DFT results

PtTe5 (P-1) by DFT-r2SCAN => density of states within about 0.4 eV of the Fermi level 0.361 states/eV per atom
tetragonal NiRu2W (P4/mmm, #123), uniaxial strain ∥ [001]: -1% by DFT-HSE06 => volume 13.1 Å³ per atom
monoclinic MoV2Nb (C2, #5) by DFT-r2SCAN => density of states within about 0.4 eV of the Fermi level 1.155 states/eV per atom, highest zone-centre vibration of the computed cell 269.7 cm⁻¹, energy of mixing from V3Mo and Nb3Mo in the Immm structure 47.31 meV/atom
monoclinic Ga3PAsSb (Cm, #8) by r2SCANh => computed band gap 0.57 eV
NbIr (P4/mmm), -1.5% uniaxial strain along [100] by DFT-r2SCAN => volume 15.7 Å³ per atom [experimental value: unstrained NbIr (P4/mmm): volume 15.66 Å³/atom (diffraction)]
Sr2AuAl (R3m) by WC => elastic constant C13 18.82 GPa, elastic constant C33 21.94 GPa, elastic constant C44 4.36 GPa, Poisson's ratio (Hill average) 0.363, longitudinal speed of sound in a polycrystal 2.730 km/s, transverse speed of sound in a polycrystal 1.267 km/s
8H-SiC, (0001) in-plane biaxial strain of -0.5% by DFT-HSE06 => computed smallest direct gap 3.878 eV [experimental value: unstrained SiC (3C, F-43m): smallest direct gap 6.0 eV (298 K)]
LiBiS2 (R-3m), -0.75% biaxial strain in the (0001) plane by DD-r2SCANH => computed smallest direct gap 2.255 eV
orthorhombic Hf2ZrC2 (Immm, #71) by PET-MAD-S 1.6 (machine-learned potential) => energy of formation -0.93 eV per atom
InGaBAlSb4 (Pm) by HSE12s => volume 27.4 Å³ per atom
tetragonal AuAgRu4Y6 (I4/mmm, #139) by DFT (LDA) (remark: doubtful: it includes the strain energy of another functional's geometry) => energy of formation -0.42 eV per atom
ScCuCoGa (F-43m), on the lattice of ScIrCoGa by WC => net moment 0.00 μB per atom
orthorhombic Ag3Ru3MoW (Amm2, #38), with the lattice vectors of WMoRu3Ir3 by HISS => density of states within about 0.2 eV of the Fermi level 0.375 states/eV per atom
RhCu2Zn3 (P4/mmm) by MACE-MPA-0 (machine-learned potential) => bulk modulus 127 GPa
monoclinic NbTaSr2F14 (Pm, #6), under biaxial strain of +1.5% in the (001) plane, other dimensions fixed by DFT-PBEsol => lowest optical phonon at the zone centre (negative if imaginary) 56.69 cm⁻¹, mean electronic relative permittivity 2.518, long-wavelength refractive index (mean over directions) 1.587
trigonal ordered Ge0.125Si0.875 (P3m1, #156), (10-10) in-plane biaxial strain of -1% by OFR2 => energy relative to the unstrained cell 2.962 meV/atom, mean in-plane stress, positive in tension -2.218 GPa
SrMg2Bi2 (I4/mmm), -2% biaxial strain in the (001) plane by SevenNet-l3i5+D3(BJ) (machine-learned potential) (remark: without LO-TO splitting) => top optical phonon 231 cm⁻¹
orthorhombic Ru3Mn3NbTa2Ti3 (Cmm2, #35) by SOGGA => density of states within about 0.4 eV of the Fermi level 0.342 states/eV per atom, energy of mixing from TiNbMnRu and TiTaMnRu in the P4mm structure 0.2 meV/atom
KTaO3 (R-3) by DFT-HSE06 => computed band gap 6.21 eV [experimental value: KTaO3 (Pm-3m): band gap 3.6 eV (powder, diffuse reflectance absorption spectroscopy)]
triclinic AlBiCu2OSe3 (P1, #1) by GW (G0W0 from HSE06) => computed smallest direct gap 1.403 eV
rhombohedral Na2SiSeO6 (R3, #146) by DFT-PBEsol => mean electron mass 0.63 electron masses
monoclinic Au3Sr2BaO6 (C2/m, #12) by SevenNet-0 (machine-learned potential) => bulk modulus 54 GPa
Ti4PdHg (P4/mmm) by DFT-r2SCAN => density of states within about 0.2 eV of the Fermi level 0.709 states/eV per atom
monoclinic GaAlCuS3Br (Cm, #8), +3% shear, axes [001] and [010] by PET-MAD-S 1.6 (machine-learned potential) => energy relative to the unstrained cell 1.565 meV/atom, shear stress 0.786 GPa